First-principles data

Formula	Space group	Case	experiment	Theory	Remark	Result
ZrWNbS$_6$	-	sheet	-	r2SCAN	doubtful: it includes the strain energy of another functional's geometry	formation energy per atom -1.2 eV atom⁻¹
CaF2-type Ga$_2$Pt	-	-	-	r2SCAN	-	compression modulus 136 GPa
baddeleyite-type TiO$_2$	-	ε$_{biax}$ = -1% in the (010) plane	unstrained TiO2 (anatase, I41/amd): smallest direct gap = 3.98 eV (experiment quoted from earlier work)	r2SCAN	-	calculated direct band gap 2.641 eV
wurtzite Si$_{0.5}$Ge$_{0.5}$	P6$_3$mc, no. 186	-	-	PET-OMat-S (machine-learned potential)	-	relative total energy (Cm phase taken as zero) 16.04 meV/atom